DFT results

| compound | symmetry | system | method | remark | result | experimental value |
|---|---|---|---|---|---|---|
| Al6 Co1 Rh3 Ru2 | I4/mmm, no. 139 | neutral rhodium vacancy (14-fold site), 24-atom simulation cell, with respect to the elemental phases | GGA-PBEsol | doubtful | defect formation energy 2.6 eV | - |
| Hg6Zn3Cd3Se4Te8 | C2 | - | GGA-PBEsol | - | energy of mixing from Hg3Zn3Se2Te4 and Hg3Cd3Se2Te4 in the Pmm2 structure -1.906 meV/atom | - |
| Cu4 P2 Sc1 | - | thin (11-20)-oriented layer, ≈8-Å-thick layer with the outermost Cu substituted by Au, indices in the ordered crystal's lattice basis | HSE | - | theoretical band gap 0.0 eV | - |
| Al4 Pt2 Ti1 | R-3m, no. 166 | (0001) face, thickness t = 13.8 Å | HSE | - | density of states within about 0.2 eV of the Fermi level 0.179 states/eV per atom; spin polarisation near the Fermi level -4.20 %; largest spin moment on one atom 0.775 μB | - |
| HfTi2C2 | R-3m | (11-20) surface, 9.4 Å film | HSE | doubtful: it includes the strain energy of another functional's geometry | surface energy 3.0 J/m² | - |
| Al1 As1 Ga6 Sb6 | R3m, no. 160 | neutral oxygen at an interstitial site, 42-atom simulation cell, with respect to the elemental phases | DFT-LDA | doubtful: it includes the strain energy of another functional's geometry | defect formation energy -3.0 eV | - |
| As1 In1 Te1 Zn1 | R3m, no. 160 | (11-20) face, thickness t = 6.4 Å | HSE | - | surface energy 0.4 J/m² | - |
| Ir1 Mg5 Pd4 | P4/mmm, no. 123 | - | r²SCAN | - | lattice constant a 3.177 Å; lattice constant c 15.31 Å; density 7.944 g/cm³; mean distance to the nearest neighbour 2.705 Å; shortest distance between two atoms 2.677 Å | - |
| Be3 Ge2 Li6 Si1 | Imm2, no. 44 | - | r²SCAN | doubtful | mean electron mass 0.41 electron masses | - |
| As4 Cd1 Sn2 Zn1 | I-4, no. 82 | - | TASK | - | theoretical band gap 0.6 eV | - |
| Ba1 Cu1 Se2 | - | thin (001)-oriented layer, ≈9-Å-thick layer with the outermost Se substituted by Te, indices in the ordered crystal's lattice basis | rev-vdW-DF2 | - | density of states within about 0.2 eV of the Fermi level 0.358 states/eV per atom | - |
| Cr2TiTa2C5 | R3m | Nb substituting for Ti, 1 in 4 | MS-PBEl | not the ground state | density of states within about 0.4 eV of the Fermi level 0.315 states/eV per atom; spin polarisation near the Fermi level 24.30 %; net spin moment of the cell 18.07 μB; largest spin moment on one atom 2.365 μB | - |
| Al1 Ga3 N3 P1 | Pm, no. 6 | - | mBJ | - | hole mass (harmonic mean over directions) 0.486 m_e | - |
| Hf1 S2 Se2 Zr1 | Pm, no. 6 | nanosheet, layer count 2 | GGA-PBEsol | - | ionization potential 5.8 eV | - |
| S7 Se1 V2 W2 | P3m1, no. 156 | arsenic atom occupying a sulfur lattice site (site 6 of 7), 1-in-21 replacement | r2SCAN+D3(BJ) | doubtful: it includes the strain energy of another functional's geometry | substitution energy 2.2 eV | - |
| Cu2Sb-type MnAlGe | - | chromium atom occupying a manganese lattice site, 1-in-8 replacement | DFT-LDA | doubtful: it includes the strain energy of another functional's geometry | substitution energy 0.1 eV | - |
| scheelite-type KRuO4 | - | - | GGA-PBEsol | - | density of states within about 0.4 eV of the Fermi level 0.601 states/eV per atom; spin polarisation near the Fermi level 40.11 %; largest spin moment on one atom 0.409 μB | ordered moment = 0.57 μB (for Ru, 3.5 K, neutron powder diffraction) |
| Al2 La1 Mg1 Pt4 | R-3m, no. 166 | - | r2SCAN+rVV10 | - | energy of formation -1.1 eV per atom | - |
| B2 F8 V1 | C2/m, no. 12 | oxygen atom occupying a fluorine lattice site (site 3 of 3), O doping level: 6.25% | HSE06+D3(BJ) | - | theoretical gap between filled and empty levels 2.595 eV; net spin moment of the cell 5 μB; largest spin moment on one atom 2.735 μB | - |
| Ir1 Nb1 | P4/mmm, no. 123 | hafnium atom occupying a niobium lattice site, 1-in-16 replacement | r²SCAN | - | substitution energy -0.6 eV | - |
| Be1 Ge1 Hg1 Se4 | I-4, no. 82 | neutral mercury vacancy, 35-atom simulation cell, with respect to the elemental phases | GGA-PBEsol | doubtful | defect formation energy 2.4 eV | - |
| H1 K1 S1 | R3m, no. 160 | (11-20) face, thickness t = 9.8 Å | HSE | - | electron affinity 1.5 eV | - |
| Al1 Ni1 Rh1 Y2 | Imm2, no. 44 | (100) face, thickness t = 4.1 Å | r2SCAN+rVV10 | - | surface energy 1.5 J/m² | - |
| Ca1 Mg2 Zn9 | C2/m, no. 12 | (100) face, thickness t = 4.2 Å | r²SCAN | - | work function 4.0 eV | - |